Simulation summary

According to LDA, WMo₂S₆ (space group Cm) (+1.5% uniaxial strain along [010], other dimensions held) (remark: doubtful: the k-points may have missed a band edge, or a crossing of bands) has a calculated bandgap energy of 0.74 eV.
According to PBEsol, Al₃CuS₃Te₂ (space group P6̄2m) (on the lattice of Sc3CuS3Te2) has a density of states within about 0.2 eV of the Fermi energy of 0.253 states/eV per atom.
According to PBE, NiIn₄ (space group Ccce) has a maximum first-shell In–neighbour separation r_max of 3.162 Å.
At the PBE level, Mn₃TeO₆ (manganese orthotellurate) (space group R3̄) (remark: not the ground state) shows a magnetic moment per atom of 1.50 Bohr magnetons per atom.
At the r2SCAN level, HfZr₃O₈ (space group R3̄m) shows a hole conductivity effective mass (directional harmonic mean) of 0.712 m_0.
According to PET-OMAD-S+D3(BJ) (machine-learned potential), Zn₃Bi₂S₂Cl₈ (space group C2/m) has a mean atomic volume of 22.4 A^3/atom.
According to PBE, Pb₂SnTiO₆ (space group R3m) (-1.6% uniaxial strain along [0001]) has an a of 5.754 Å, a lattice parameter c of 13.96 Å, a theoretical density of 8.423 g/cm³, an average nearest-neighbor distance of 2.084 Å, a smallest first-neighbour distance of tin of 2.033 Å and a maximum first-shell Sn–neighbour separation r_max of 2.128 Å.
At the GFN1-xTB (tight binding) level, Si₂CGe (space group I4̄2d) (+2% biaxial strain in the (001) plane, other dimensions held) shows a lowest zone-center optical phonon frequency (negative if imaginary) of 152.4 cm-1.
According to AM05, Ba₃PbTa₂O₉ (space group P6₃/mmc) has a calculated bandgap energy of 3.06 eV.
According to PET-OMAD-S (machine-learned potential), MgZnO2 (space group P-4m2) has an isotropic shear modulus μ (Hill approximation) of 41.91 GPa, a VRH-averaged elastic modulus E of 113.4 GPa, a C11 of 205.1 GPa, a C12 of 72.87 GPa, a C13 of 114.0 GPa and a C33 of 149.5 GPa.
In the lab, InN (P63mc) shows a volume of 15.39 Å³/atom (diffraction). According to r2SCAN, rock-salt indium(III) nitride has a mean atomic volume of 12.6 A^3/atom.
At the r2SCAN level, Rb6CoGe2O8 (space group P-1) shows a calculated Eg sampled on the k-grid (possibly larger than the full-zone gap, set to 0 when less than 0.1 eV) of 1.36 eV.
In experiments on BN (P63/mmc), the volume is 9.04 Å³/atom (diffraction). At the GFN1-xTB (tight binding) level, hexagonal boron nitride (started as P63/mmc) shows a mean atomic volume of 9.2 A^3/atom.
According to PET-MAD-S 1.6 (machine-learned potential), In₂GaAlSe₆ (space group R3) (-0.5% uniaxial strain along [11-20]) has an E_strained − E_unstrained of 0.127 meV atom⁻¹ and a uniaxial stress (tension positive) of -0.368 GPa.
At the rev-vdW-DF2 level, TaMoSe₄ (space group P6̄m2) shows a mean atomic volume of 21.7 A^3/atom.
According to LDA (VWN), GeSi₅ (space group P3m1) has a calculated direct gap Eg,dir of 1.329 eV.
In experiments on Zn (P63/mmc), the plasma energy is 10 eV and the plasma energy is 10.01 eV. At the LDA (VWN) level, hcp Zn (space group P63/mmc) shows a density of states within about 0.2 eV of the Fermi energy of 0.185 states/eV per atom, a Fermi velocity averaged over the Fermi surface of 14.07 10⁵ m/s, a Drude plasma energy ħω_p averaged over directions of 9.216 eV, a free-carrier plasma energy in the ab plane of 8.493 eV, a c-axis unscreened plasma energy of 10.52 eV and a bulk resistivity × MFP, directional mean of 9.152 10⁻¹⁶ Ω m².
At the SevenNet-0 (machine-learned potential) level, PtRuNi2Si4 (space group Pm) shows a lowest zone-center optical phonon frequency (negative if imaginary) of 80.81 cm-1.
According to PBE0@PBE, a 2D form of AgBP₂S₆ (-0.75% biaxial strain in its plane) has a calculated direct gap Eg,dir of 3.051 eV.
At the LDA level, HfNbV₂Se₈ (space group P2/m) shows a theoretical density of 6.963 g/cm³, an average nearest-neighbor distance of 2.465 Å, an a of 6.372 Å, a b lattice parameter of 3.397 Å, a lattice parameter c of 11.07 Å and a β (conventional cell) of 90.15 deg.
According to PBE, Cs₅RbBr₆ (space group P2/m) (-1.6% uniaxial strain along [100]) (remark: doubtful) has a hole conductivity effective mass (directional harmonic mean) of 1.398 m_0.
At the SevenNet-l3i5+D3(BJ) (machine-learned potential) level, SrCaHf₂O₆ (space group Imm2) shows a formation energy per atom of -3.48 eV per atom.
At the r2SCAN level, CsCl-type CsH (space group Pm-3m) shows a hole conductivity effective mass (directional harmonic mean) of 0.533 m_0.
In the lab, unstrained YAlO3 (P63/mmc) shows a volume of 12.34 Å³/atom (diffraction). According to PBEsol, YAlO₃ (yttrium orthoaluminate) (space group Imma) (-1% biaxial strain in the (001) plane) has a mean atomic volume of 10.0 A^3/atom.
At the PET-OMat-S (machine-learned potential) level, Hf3SiO4 (space group Imm2) shows a lowest zone-center optical phonon frequency (negative if imaginary) of -198.2 cm-1.
According to r2SCANh, YAl₄N₅ (space group C2/m) has a calculated direct gap Eg,dir of 3.418 eV.
According to vdW-DF-cx, AgSbCl₄ (space group C2/m) (+3% biaxial strain in the (100) plane) has an E_strained − E_unstrained of 5.138 meV atom⁻¹ and an avg. in-plane stress (+ = tension) of 0.999 GPa.
According to PBE+D3(BJ), HfTaSe₄ (space group P2/m) (-1.2% biaxial strain in the (100) plane) has a lowest zone-center optical phonon frequency (negative if imaginary) of 80.30 cm-1.
According to PBEsol, Li₄CaN₂ (space group I4₁/amd) (-1.2% biaxial strain in the (001) plane) has an a of 3.694 Å, a lattice parameter c of 25.46 Å, a theoretical density of 1.833 g/cm³, an average nearest-neighbor distance of 2.007 Å, a smallest first-neighbour distance of lithium of 1.848 Å and a maximum first-shell Li–neighbour separation r_max of 2.157 Å.
At the LDA level, a 2D form of PbSnBr₄ shows a calculated direct gap Eg,dir of 2.513 eV.
According to r2SCAN, CoO (cobalt monoxide) (space group Cmc2₁) has a magnetic moment per atom of 0.00 Bohr magnetons per atom.
At the PBEsol level, Sn₃Si₃P₈ (space group P6̄) (at 2 GPa) shows an a of 10.03 Å, a lattice parameter c of 3.821 Å, a theoretical density of 3.433 g/cm³, an average nearest-neighbor distance of 2.318 Å, a smallest first-neighbour distance of silicon of 2.224 Å and a maximum first-shell Si–neighbour separation r_max of 2.288 Å.